First-principles data

| Formula | Symmetry | System | Theory | Result | measured |
|---|---|---|---|---|---|
| Cd₂Mg₃ | C2/m, #12 | - | r2SCAN | volume 22.5 Å³/atom | - |
| MnTiF6 | Fm-3m | +2% uniaxial strain along [111] | PBEsol+DMFT | largest lasting moment of a d shell in the paramagnet 4.907 μB; largest instantaneous moment of a d shell 4.916 μB | - |
| Hf2SnSb3 | P-4m2 | - | r2SCAN+SOC | volume 23.8 Å³/atom | - |
| BeS₄Te₂Zn₅ | P3m1, #156 | - | PET-MAD-S 1.6 (machine-learned potential) | shear modulus (Hill average) 33.26 GPa; Young's modulus (Hill average) 85.33 GPa; elastic constant C11 111.8 GPa; elastic constant C12 46.20 GPa; elastic constant C13 36.16 GPa; elastic constant C33 128.8 GPa | - |
| Cu₃Sn₄ | C2/m, #12 | shear strain of +3.38% between the [100] and [010] directions | PET-OMat-S (machine-learned potential) | lowest optical phonon at the zone centre (negative if imaginary) 47.44 cm⁻¹ | - |
| Co₄PdPt | P2/m, #10 | - | r2SCAN | mean distance from the Pt site to its 12 nearest neighbours 2.643 Å | - |
| Al₂Ir₅La | I4/mmm, #139 | - | HSE06 | elastic constant C33 335.8 GPa; elastic constant C44 117.4 GPa; Poisson's ratio (Hill average) 0.270; longitudinal speed of sound in a polycrystal 4.858 km/s; transverse speed of sound in a polycrystal 2.728 km/s; elastic Debye temperature 362.9 K | - |
| kesterite-type CuLi₂PS₄ | - | - | r2SCAN | volume 18.6 Å³/atom | - |
| AgTlSe | Pnma | -2.4% biaxial strain in the (010) plane | LDA | calculated band gap 0.33 eV | - |
| AgH₄NS₄W | I-4, #82 | - | r2SCAN+D3(BJ) | lattice constant a 7.903 Å; lattice constant c 5.835 Å; density 3.992 g/cm³; mean distance to the nearest neighbour 1.702 Å | a = 7.971, c = 5.839 Å (powder diffraction) |
| AgHTe | P2₁/m, #11 | - | optB88-vdW | bulk modulus 22 GPa | - |
| C₃TaTiW | Imm2, #44 | - | SevenNet-l3i5 (machine-learned potential) | lowest optical phonon at the zone centre (negative if imaginary) 68.69 cm⁻¹ | - |
| CuTi₂V | P4₂/mmc, #131 | - | OFR2 | volume 14.2 Å³/atom | - |
| Pd₂ScZn | P4/mmm, #123 | - | MS2 | density of states within about 0.2 eV of the Fermi level 0.557 states/eV per atom; mean Fermi velocity 4.268 10⁵ m/s | - |
| Nb₃Pd₂Zr₅ | Amm2, #38 | - | PBEsol | mean distance from Zr to its 14 nearest neighbours 3.150 Å | - |
| Al₄As₃P | Amm2, #38 | - | PBEsol | formation energy -0.46 eV/atom | - |